DFT results

| Formula | Space group | Case | Functional | Remark | Result | experimental value |
|---|---|---|---|---|---|---|
| Ag₃CuS₂ | I4₁/a | +1.6% biaxial (001) strain at constant perpendicular cell length | DD-r²SCANH | - | calculated Eg^dir 1.994 eV; median optical excitation energy 4.934 eV | unstrained Ag3CuS2 (room-temperature tetragonal, I41/amd): band gap 1.05 eV (powder, 300 K, diffuse reflectance) |
| In₂PbCl₂Br₂ | C2/m | (001) in-plane biaxial strain of +1.2% | r²SCAN+rVV10 | - | mean atomic volume 33 A^3/atom | - |
| ZnHg₂SSe₂ | Cmc2₁ | - | PBEsol | without LO-TO splitting | ω_max(Γ) 305 cm^-1 | - |
| V4AuAlC2 | P-6m2 | - | HSE06 | without LO-TO splitting | ω_max(Γ) 714 cm^-1 | - |
| Ir₂Ga₅ | C2/c | uniaxial strain ∥ [010]: -3% | vdW-DF-cx | - | electronic density of states near the Fermi level (within about 0.4 eV) 0.185 states/eV per atom | - |
| YFeGa₅ | P4/mmm | - | PBEsol | - | calculated electronic band gap 0.0 eV | - |
| CrAu₂ | Pnma | - | TM | not the ground state; doubtful: it includes the strain energy of another functional's geometry | formation energy 0.2 eV atom⁻¹ | - |
| ScRu2As2 | I4/mmm | - | PET-MAD-S 1.6 (machine-learned potential) | - | bulk modulus 144 GPa | - |